When Sn4SSe2Te in Pmm2 is calculated with WC, the formation enthalpy is -0.4 eV/atom.
When VSeClBr in Imm2 (on the lattice of VSClBr) is calculated with PBE+D3(BJ), the net magnetization is 0.3 μ_B/atom.
We ran RPBE on ZnMn3C in Pm-3m (antiferromagnetic order between adjacent (111) planes) and found that its N(E) within ~0.4 eV of E_F is 0.870 states/eV per atom and its largest local magnetic moment (spin contribution) is 1.874 μB. Experimentally, ZnMn3C (cubic, Pm-3m) has an ordered moment of 1.6 μB (for Mn, ferromagnetic cubic phase, between 233 K and 380 K).
When HfSr3F10 in Pmmm is calculated with PBE (remark: doubtful), the hole effective mass m_h* harmonically averaged over directions is 3.129 m0.
We ran LDA on SnGePb14 in P-4m2 and found that its volume per atom is 36 Å^3/atom.
When a free-standing 2D crystal of BAs is calculated with HSE06@PBE, the calculated minimum vertical band gap is 1.184 eV.
When HgCu2Ni in P4/mmm is calculated with PBEsol, the formation enthalpy is 0.1 eV/atom.
We ran PET-OMAD-S (machine-learned potential) on GeInSbSe4 in I-4m2 and found that its lowest optical phonon frequency at Γ (imaginary shown as negative) is -98.27 cm⁻¹.
We ran PBE on CdLi2SiS4 in I-4 (-3% axial strain in the [001] direction) and found that its mean transverse normal strain is 1.267 %.
When NaCl-type CeO is calculated with PBE (remark: doubtful), the N(E) within ~0.2 eV of E_F is 2.519 states/eV per atom.
We ran LDA on NiO in P4/nmm (in the unit cell of SnO) and found that its N(E) within ~0.4 eV of E_F is 1.063 states/eV per atom, its spin polarisation in the vicinity of the Fermi level is -46.29 % and its largest local magnetic moment (spin contribution) is 0.847 μB. In experiments on unstrained NiO (Fm-3m), the ordered moment is 2.2 μB (for Ni, 300 K, magnetic X-ray scattering).
When MgZnSn2O6 in R3 (at 4 GPa) is calculated with HSE06@PBE, the calculated minimum vertical band gap is 4.028 eV.
When NaLiFe2As2 in P4mm is calculated with MACE-MPA-0 (machine-learned potential) (remark: without LO-TO splitting), the top zone-centre optical mode is 249 cm⁻¹.
When Ta2O5 in Pmmn (-1% biaxial strain in the (001) plane) is calculated with PET-OMAD-S (machine-learned potential), the volume per atom is 14 Å^3/atom. As measured, unstrained Ta2O5 (Pmmm) has a volume of 12.73 Å³/atom (diffraction).
When GeSi5C6 in P3m1 (-1.5% biaxial strain parallel to (0001)) is calculated with PBE, the E(ε) − E(0) is 8.731 meV/atom and the mean in-plane stress σ_∥ (positive = tensile) is -8.902 GPa.
We ran SevenNet-l3i5 (machine-learned potential) on tetragonal perovskite TiBaO3 (+2% axial strain in the [100] direction) and found that its E(ε) − E(0) is 2.855 meV/atom and its longitudinal stress in uniaxial tension (+) or compression (−) is 3.379 GPa.
When FeIrPtNi in P2/m (on the lattice of FeCoPtNi) is calculated with LDA, the net magnetization is 0.7 μ_B/atom.
When PbSnSTe in R3m is calculated with LDA, the formation enthalpy is -0.2 eV/atom.
When CdCaC2O6 in R-3 is calculated with PBEsol, the lowest optical phonon frequency at Γ (imaginary shown as negative) is 93.70 cm⁻¹, the average ε_∞ is 3.080, the static refractive index n(0) averaged over directions is 1.755 and the extraordinary minus ordinary refractive index is -0.230.
We ran PBEsol on Al2ErGe2 in P-3m1 and found that its theoretical density is 5.984 g/cm^3, its mean NN distance is 2.612 Å, its lattice constant a is 4.194 Å, its c-axis length is 6.676 Å and its average nearest-neighbor distance at the 6-coordinate Er site is 2.947 Å. Experimentally, it has a density of 6.032 g/cm³ (Al2CaSi2 type, X-ray density, powder XRD Rietveld) and a = 4.18, c = 6.654 Å (trigonal CaAl2Si2-type, 300 K, powder XRD).
When CaHfNi2C2 in P-4m2 is calculated with LDA, the volume per atom is 14 Å^3/atom.
When SnGeSi4N8 in Pm (+0.8% biaxial strain parallel to (001)) is calculated with GFN1-xTB (tight binding), the hole effective mass m_h* harmonically averaged over directions is 2.368 m0, the E(ε) − E(0) is 1.286 meV/atom and the mean in-plane stress σ_∥ (positive = tensile) is 2.257 GPa.
When InAl4N5 in R-3m is calculated with PBEsol, the formation enthalpy is -1.0 eV/atom.
When BaTe2 in I4/mcm (+1% biaxial strain parallel to (001)) is calculated with PBEsol, the hole effective mass m_h* harmonically averaged over directions is 0.375 m0, the E(ε) − E(0) is 1.369 meV/atom and the mean in-plane stress σ_∥ (positive = tensile) is 0.608 GPa.
When TaBiBa2O6 in Pmm2 (+1% axial strain in the [001] direction) is calculated with PBE, the lattice constant a is 4.068 Å, the unit-cell edge length b is 8.014 Å, the c-axis length is 5.628 Å, the theoretical density is 6.885 g/cm^3, the mean NN distance is 2.138 Å and the smallest first-neighbour distance of bismuth is 2.207 Å.
We ran GW (G₀W₀@PBE) on Mo4Se7Te in Pm (+4.5% biaxial strain in (001), no Poisson relaxation) and found that its calculated band-gap energy is 0.7 eV.
When AgNa4Cl5 in Immm (-1.5% axial strain in the [010] direction) is calculated with LDA, the average electron effective mass is 0.41 m0.
We ran optB88-vdW on SnHfO4 in Cmmm (+1.2% axial strain in the [100] direction) and found that its E(ε) − E(0) is 1.756 meV/atom and its longitudinal stress in uniaxial tension (+) or compression (−) is 3.682 GPa.
When InN in Pa-3 is calculated with r2SCAN (remark: without LO-TO splitting), the top zone-centre optical mode is 567 cm⁻¹. Measurements on InN (F-43m) find a highest zone-centre phonon of 457 cm⁻¹ (film, Raman scattering).
When HfZrO4 in I41/a is calculated with r2SCAN, the formation enthalpy is -3.8 eV/atom.
When marcasite-type RuSb2 in Pnnm is calculated with r²SCAN+rVV10, the θ_D^el is 377.1 K. When it is measured, the Debye temperature is 359 K (single crystal, calorimetric, specific heat).
We ran rev-vdW-DF2 on Mo2WV2C5 in R-3m and found that its N(E) within ~0.2 eV of E_F is 0.510 states/eV per atom.